Computed values

In the lab, CaTe (Fm-3m) at ambient pressure shows a volume of 31.93 Å³/atom (diffraction). Calculations on rock-salt CaTe (at 8 gigapascals) with r2SCAN+D3(BJ) yield an atomic volume of 27.7 Å^3/atom. Experiment gives TiGeSb (P4/nmm) a volume of 18.76 Å³/atom (295 K, diffraction). With PET-OMat-S (machine-learned potential), we obtain for TiGeSb (P4/nmm) an atomic volume of 19.1 Å^3/atom. As measured, Zr (Im-3m) has a volume of 23.72 Å³/atom (diffraction). With GGA-PBE, we obtain for face-centered cubic Zr an atomic volume of 23.1 Å^3/atom. When TiN (Fm-3m) is measured, the volume is 9.51 Å³/atom (diffraction). With r²SCAN, we obtain for rock-salt TiN (Fm-3m) an atomic volume of 9.5 Å^3/atom.